Simulation summary

At the PET-OMat-S (machine-learned potential) level, Co2Ni2Cu3 (space group Imm2) (at 16 GPa) shows a volume per atom of 10 Å³/atom. At the HISS level, LaMnSbO6 (space group P312, no. 149) (+2% (0001) biaxial strain) shows a net spin moment of 0.3 Bohr magnetons per atom. According to rSCAN, MoSnS2Se2 (space group R3m, no. 160) (external pressure of 3 GPa) has a D(E) averaged from about 0.2 eV below to about 0.2 eV above EF of 0.123 states/eV per atom. At the WC level, YCuZnIn2 (space group I4mm, no. 107) shows a D(E) averaged from about 0.2 eV below to about 0.2 eV above EF of 0.430 states/eV per atom. Measurements on ScPd3 (Pm-3m) find a volume of 15.50 Å³/atom (diffraction). According to DFT (r2SCAN), L12 ScPd3 (space group Pm-3m, no. 221) has a volume per atom of 16 Å³/atom. At the hybrid DFT (HSE06) level, KGa6 (space group Pm-3m, no. 221) (remark: doubtful) shows a D(E) averaged from about 0.2 eV below to about 0.2 eV above EF of 0.325 states/eV per atom. According to mBEEF, FeCo3Pt (space group P21/m, no. 11) (remark: doubtful: it includes the strain energy of another functional's geometry) has a formation enthalpy of -0.2 eV/atom. At the SevenNet-l3i5 (machine-learned potential) level, Ir3RuCu2 (space group P4mm) shows a polycrystalline shear modulus in the Voigt-Reuss-Hill approximation of 74.31 GPa, a Hill-averaged Young's modulus of 196.7 GPa, a stiffness matrix element C11 of 318.9 GPa, a stiffness matrix element C12 of 122.0 GPa, a stiffness matrix element C13 of 157.3 GPa and a stiffness matrix element C33 of 198.1 GPa.